First-principles data

1. Ag6NbP5N12 (Pc): r2SCANh theoretical Eg 2.81 eV
2. triclinic Al23 B50 (No. 2): r²SCAN modulus of rigidity 125 GPa, modulus of elasticity 308 GPa
3. Mn3GaC (Cmcm): r²SCAN average volume per atom 11.8 Å³/atom; vs expt.: Mn3GaC (Pm-3m): volume = 11.83 Å³/atom (diffraction)
4. cubic Cu1 Ge1 Ni6(100) surface (No. 225): r²SCAN surface energy γ 2.19 J/m2
5. cubic C31 Sc12 Ta8 Ti12 (No. 221): r²SCAN (remark: the magnetic order is undecided) maximum local magnetic moment 0.03 Bohr magnetons, magnetic polarization J 0.02 T, magnitude of the spin polarization at the Fermi level 7 %
6. Cu(N2)(AsF6) (P212121): r²SCAN crystallographic density Dx 3.12 g/cm3, energy relative to competing phases 37 meV atom⁻¹, cohesive energy (E_coh) 3.81 eV/atom
7. tetragonal Ba2 F5 La1 N2 O2 Si2 (No. 82): r²SCAN magnetic moment 0.00 μ_B/atom
8. monoclinic Al5 Li1 Sb4 Te2(010) surface (No. 8): r2SCAN+rVV10 surface energy γ 0.66 J/m2
9. cubic Ba3 O1 Pt1 (No. 221): r2SCAN+rVV10 crystallographic density Dx 7.14 g/cm3, energy relative to competing phases 184 meV atom⁻¹, cohesive energy (E_coh) 4.48 eV/atom, density of states at the Fermi energy 0.69 per eV per atom
10. rhombohedral Cs2 Ge1 La2 Te2 (No. 166): vdW-DF-cx magnetic moment 0.05 μ_B/atom
11. tetragonal Al1 H4 O8 P1 Sr2 (No. 82): HSE06 n-type Fermi surface complexity factor Nv*K* from HSE06 1, effective mass m* of electrons along the axis of smallest mass from the HSE06 hybrid functional 0.46 m0, largest principal electron effective mass (HSE06) 0.49 m0, smallest HSE06 direct gap between the first and second conduction bands near the band edge 1.47 eV, assured electron complexity factor (HSE06) 1, assured electron DOS mass mde calculated with the HSE06 hybrid functional 0.46 m0
12. orthorhombic Li6 O2 Te1 (No. 62): r²SCAN crystallographic density Dx 2.90 g/cm3, energy relative to competing phases 23 meV atom⁻¹, cohesive energy (E_coh) 3.63 eV/atom